Simulation summary

LuScPd2 [Fm-3m] / DFT (r2SCAN) / cell volume per atom: 18.9 Å³ per atom
orthorhombic PtSi [Pnma] / r2SCAN+rVV10 / cell volume per atom: 14.9 Å³ per atom [expt.: volume = 14.95 Å³/atom (diffraction)]
PtCu8 [P-1] / DFT (r2SCAN) / cell volume per atom: 11.9 Å³ per atom
Ti2S3 [C2/m] / DFT (r2SCAN) / cell volume per atom: 17.4 Å³ per atom
MgHfO3 [R-3] / DFT (r2SCAN) / cell volume per atom: 11.5 Å³ per atom
BiCuTe2 [Pnma] / r2SCAN+D4 / cell volume per atom: 29.9 Å³ per atom
Cs7Zn12InSe16 [Cm] / r2SCAN+rVV10 / cell volume per atom: 27.7 Å³ per atom
Mg3Zn8SiTe12 [P1] / HSEsol / cell volume per atom: 29.4 Å³ per atom
FeIr(BO3)2 [R-3] / r2SCAN+U / cell volume per atom: 9.1 Å³ per atom
Cd5(SH)2S3BrCl [Pmn21] / HSE06+D3 / cell volume per atom: 23.4 Å³ per atom
NbPd2Pt [I4/mmm] / DFT (r2SCAN) / cell volume per atom: 15.4 Å³ per atom
Na6SiO4(O2)2 [P21/m] / DFT (r2SCAN) / cell volume per atom: 13.6 Å³ per atom
ThCo5 [P6/mmm] / DFT (r2SCAN) / cell volume per atom: 14.1 Å³ per atom [expt.: volume = 14.43 Å³/atom (diffraction)]
LiCu2TaTe4 [P-42m] / r2SCAN+rVV10 / cell volume per atom: 28.0 Å³ per atom
OsIrSiP7 [P1] / DFT (r2SCAN) / cell volume per atom: 15.9 Å³ per atom
La3NTe [Pnma] / r2SCAN+rVV10 / cell volume per atom: 26.6 Å³ per atom